## TbB3O6 (space group P2_1)
DFT (PBE) results
volume: 8.7 Å³ per atom
measured: TbB3O6 (C2/c): volume 9.72 Å³/atom (293 K, diffraction)

## Tl2SnAs2S6 (space group P-3)
r2SCAN+rVV10 results
volume: 25.2 Å³ per atom
measured: volume 25.17 Å³/atom (diffraction)

## γ-FeO(OH) (space group Cmc2_1)
r2SCAN+rVV10 results
volume: 9.1 Å³ per atom
measured: volume 9.31 Å³/atom (diffraction)

## SrFe2S4 (space group I4/m)
r2SCAN meta-GGA results
volume: 22.4 Å³ per atom

## Ra2SrUO6 (space group I4/m)
r2SCAN meta-GGA results
volume: 18.0 Å³ per atom

## NaPd2H2 (space group P-3m1)
r2SCAN meta-GGA results
volume: 11.1 Å³ per atom

## CeZrAs4 (space group Pmn2_1)
r2SCAN meta-GGA results
volume: 21.1 Å³ per atom

## Mn3GaAs (space group P4/nmm)
r2SCAN meta-GGA results
volume: 15.1 Å³ per atom